Calculated properties

| Formula | Space group | System | measured | Method | Remark | Result |
|---|---|---|---|---|---|---|
| monoclinic InGaAl2S6 | C2/c, #15 | neutral missing S atom (V_S) (next to 1 Al, 1 Ga and 1 In), periodic cell with 40 atoms | - | DFT-HSE06 | - | calculated widest band gap in the vicinity of the Fermi level 2.613 eV; calculated energy gap between occupied and unoccupied states 2.613 eV |
| magnesium zinc oxide (MgZn$_6$O$_7$) | R3m, No. 160 | neutral vacancy on the oxygen sublattice (VO) (site 5 of 7), 42-atom simulation cell | - | DFT-HSE06 | - | calculated widest band gap in the vicinity of the Fermi level 2.143 eV; calculated energy gap between occupied and unoccupied states 2.143 eV |
| barium beryllium nitride (BaBe$_2$N$_2$) | I4/mcm, No. 140 | neutral nitrogen interstitial (N$_\text{i}$), 30-atom simulation cell | - | revM06 | - | calculated widest band gap in the vicinity of the Fermi level 3.111 eV; calculated energy gap between occupied and unoccupied states 3.111 eV; total magnetic moment per cell 1 μ_B; largest single-site spin moment (m$_{max}$) 0.310 μ_B |
| triclinic CuO$_4$W | - | bismuth at the copper position (BiCu), 1 out of 4 | CuO4W (P-1): optical gap 2.3 eV (from a fit that assumes an indirect gap, at room temperature, by optical absorption, on a single crystal) | DFT-HSE06 | not the ground state; doubtful: the cell isn't fully relaxed | calculated widest band gap in the vicinity of the Fermi level 0.968 eV; calculated energy gap between occupied and unoccupied states 0.968 eV; total magnetic moment per cell 2 μ_B; largest single-site spin moment (m$_{max}$) 0.782 μ_B |